Simulation summary

Q: What does r²SCAN give for trigonal KCr<sub>24</sub>S<sub>36</sub> (space group #164)?
A: The cell volume per atom is 20.5 Å^3/atom.

Task: estimate the r²SCAN result for In2GaAlAs4 (space group I-4).
Answer: cell volume per atom 25.4 Å^3/atom

Q: What does r²SCAN give for rhombohedral Ba<sub>3</sub>In<sub>2</sub>O<sub>6</sub> (space group #167)?
A: The cell volume per atom is 16.7 Å^3/atom.
Measurements on Ba3In2O6 (I4/mmm) find a volume of 17.29 Å³/atom (diffraction).

Task: estimate the r²SCAN result for cubic MgPtGa (space group #216).
Answer: cell volume per atom 18.5 Å^3/atom

Q: What does r²SCAN give for orthorhombic La<sub>11</sub>Rh<sub>4</sub>In<sub>9</sub> (space group #65)?
A: The cell volume per atom is 27.8 Å^3/atom.

Q: What does r²SCAN give for Ba3V6O17(O2) (space group P1)?
A: The cell volume per atom is 15.4 Å^3/atom.

Task: estimate the r2SCAN+rVV10 result for YAg3Te3 (space group R-3).
Answer: cell volume per atom 27.2 Å^3/atom

Task: estimate the r2SCAN+rVV10 result for orthorhombic Rb<sub>2</sub>ZnCl<sub>4</sub> (space group #62).
Answer: cell volume per atom 29.3 Å^3/atom
Experimentally, it has a volume of 30.66 Å³/atom (diffraction).

Task: estimate the r2SCAN+rVV10 result for BeCHF2 (space group P-3m1).
Answer: cell volume per atom 10.1 Å^3/atom

Task: estimate the r²SCAN result for tetragonal LiLuO<sub>2</sub> (space group #141).
Answer: cell volume per atom 11.8 Å^3/atom

Q: What does r²SCAN give for tetragonal K<sub>2</sub>Pd<sub>2</sub>Se (space group #139)?
A: The cell volume per atom is 25.9 Å^3/atom.

Q: What does r²SCAN give for orthorhombic Ir<sub>6</sub>ZnAl<sub>5</sub> (space group #65)?
A: The cell volume per atom is 13.4 Å^3/atom.